Calculated properties

silicon carbide (space group No. 187) by AM05 => volume per atom 8.9 Å³/atom; vs experiment: SiC (51-layer polytype, R3m): volume = 10.34 Å³/atom (diffraction)
tantalum phosphide (space group No. 189) by r²SCAN => volume per atom 17.9 Å³/atom
MgCo₆Ga₆ (space group No. 191) by PBEsol => volume per atom 12.8 Å³/atom
TbFe8NiSi2 (space group I41/amd) by PBE => volume per atom 12.8 Å³/atom
calcium ferrite (space group No. 63) by rigid-ion Morse (force field) => volume per atom 10.3 Å³/atom
SnHfGe₂ (space group No. 160) by PET-OMAD-S (machine-learned potential) => volume per atom 22.3 Å³/atom
Bi2Te (space group P-3m1), +1.5% biaxial strain in the (0001) plane by LDA => volume per atom 33.2 Å³/atom
BaSrNI (space group R3m) by WC => volume per atom 28.3 Å³/atom